First-principles data

With PBEsol, from the Fermi surface, we obtain for NaLaRhH6 (Pmmm, orthorhombic) a mean plasma frequency of 3.29 eV.
With HSE06, we obtain for YbMg4S5 (I4/m, tetragonal) a calculated energy gap of 2.11 eV.
With r2SCAN, we obtain for ScNiSn (Pnma, orthorhombic) an average volume per atom of 18.0 Å³ per atom. As measured, it has a volume of 18.03 Å³/atom (diffraction).
Calculations on Tl2ZnGeTe4 (I-42m, tetragonal) with r2SCAN yield an ion-clamped dielectric constant (r²SCAN) of 12.61.
Calculations on La2CuSb2 (P-4m2) with PBEsol with the coupling to phonons yield a linear specific heat coefficient of 5.49 mJ/(mol K²).
With HSE06, we obtain for Cs3SbTe4 (I-43m) a calculated energy gap of 1.54 eV.
With r2SCAN+rVV10, we obtain for matlockite-type CaIF (P4/nmm, tetragonal) a ΔE_f of -3.09 eV per atom.
Calculations on α-BaCr2O7 with r2SCAN yield a static dielectric constant of 8.6.
With r2SCAN+rVV10, we obtain for HfTaPb5Te (Pmmn, orthorhombic) an average volume per atom of 28.4 Å³ per atom.
Calculations on BeGeF6 (R-3, rhombohedral) with r2SCAN+U yield a net magnetic moment μ of 0.00 μB/atom.
With r2SCAN, we obtain for USi3 (Pm-3m, cubic) a net magnetic moment μ of 0.00 μB/atom.
With r2SCAN, we obtain for LiPSe2 (Pm, monoclinic) a net magnetic moment μ of 0.00 μB/atom.
Calculations on ZrNSe (P-3m1, trigonal) with r2SCAN+rVV10 yield a calculated energy gap of 0.00 eV.
Calculations on SiO2 (I-42d, tetragonal) with r2SCAN yield a rigidity modulus of 32 GPa and a modulus of elasticity of 68 GPa. As measured, SiO2 (amorphous, fused quartz) has a Young's modulus of 72.4 GPa. As measured, SiO2 (amorphous, vitreous) has a shear modulus of 31 GPa (298 K).
Calculations on HgBr (R-3m, rhombohedral) with optB86b-vdW yield a ΔE_f of -0.32 eV per atom. Experimentally, Hg2Br2 (I4/mmm) has a formation enthalpy of -206.7 kJ/mol (298 K).
With r2SCAN, we obtain for KSnF3 (Imm2, orthorhombic) a ΔE_f of -2.62 eV per atom.
With r2SCAN+rVV10, we obtain for Li2ZrO3 (C2/m, monoclinic) a ΔE_f of -2.96 eV per atom. In the lab, Li2ZrO3 (C2/c) shows a formation enthalpy of -1760.2 kJ/mol (298.15 K).
Calculations on Rb2BiH (Cmcm, orthorhombic) with HSE06 with spin-orbit coupling yield an E_g,dir − E_g (HSE06+SOC) of 0.02 eV and a spin–orbit lowering of the HSE06 gap E_g of 0.32 eV.
With r2SCAN+rVV10, we obtain for Cs2Sn2O3 (I4/mmm, tetragonal) a theoretical density of 5.13 g/cm3, a formation energy with respect to competing phases of 20 meV/atom and a cohesive energy of 4.04 eV per atom. Experiment gives Cs2Sn2O3 (orthorhombic, Pnma) a density of 4.84 g/cm³.
Calculations on Tl2TeS3 (Pnma, orthorhombic) with r2SCAN+rVV10 yield an average volume per atom of 32.2 Å³ per atom. Experimentally, Tl2TeS3 (Pnma) has a volume of 27.41 Å³/atom (293 K, diffraction).
With r2SCAN+rVV10, we obtain for NaAuSe (Pmma, orthorhombic) a ΔE_f of -0.65 eV per atom.
Calculations on Na2Ti2Sb2O (I4/mmm, tetragonal) with r2SCAN+rVV10 yield an average volume per atom of 20.2 Å³ per atom. When it is measured, the volume is 20.40 Å³/atom (diffraction).
With phonons alone in r2SCAN, at 300 K, we obtain for Ta2WRe (Fm-3m, cubic) an electron λ_mfp (300 K, r2SCAN) of 21.4 nm.
Calculations on ScNiSi3 (Cmmm, orthorhombic) with r2SCAN+rVV10 yield a solar absorption efficiency of a flat surface of 46 %, a −ε_1/ε_2 at 633 nm of 0.00 and a reflectance at 633 nm of 52 %.